First-principles data

formula & space group & case & theory & remark & net magnetic moment [μB/atom] & observed \\
\hline
MnSn2TaO8 & Cmm2 & - & DFT-r2SCAN & - & 0.33 & - \\
CaReF$_{6}$ & R-3 & - & DFT-PBEsol & - & 0.38 & - \\
Mn$_{4}$Ni$_{5}$ & I4/mmm & biaxially strained by +3% in the (001) plane & HISS & not the ground state & 2.09 & - \\
EuCuSF & P4/nmm & +2% [001] uniaxial strain, lateral dimensions fixed & DFT (LDA) & - & 1.75 & - \\
Mn$_{6}$FeInO$_{2}$ & Fm-3m & biaxially strained by -3.6% in the (001) plane & MVS & - & 2.48 & - \\
FePd$_{3}$ & I4/mmm & - & HSEsol & - & 1.06 & FePd3 (Pm-3m): saturation moment per atom = 1.09 μB (experimental moment per formula unit) \\
MnPt$_{7}$ & R-3m & - & OFR2 & - & 0.00 & - \\
CaCr2S4 & P2/m & spins up-up-down & DFT-PBEsol & - & 0.29 & - \\
CoPdPt$_{6}$Ni$_{6}$ & Cm & - & DFT-r2SCAN & - & 0.64 & - \\
Fe$_{7}$GaN$_{2}$ & P4/mmm & - & DFT-PBEsol & - & 1.04 & - \\
FePdS2 & P-6m2 & -3% uniaxial strain along [0001] & DFT-r2SCAN & - & 0.62 & - \\
BaVF$_{6}$ & R-3m & - & ωB97X & - & 0.12 & - \\
NbCo$_{2}$ & P6$_{3}$/mmc & +1.6% biaxial (0001) strain at constant perpendicular cell length & DFT-r2SCAN & - & 1.14 & - \\
RuAg2Cu3 & P3m1 & - & DFT-r2SCAN & - & 0.18 & - \\
Ca$_{3}$CoO & Pm-3m & FM configuration & DFT (LDA) & - & 0.14 & - \\
MnZrO$_{3}$ & R3c & biaxially strained by +0.75% in the (0001) plane & MS2 & - & 0.00 & - \\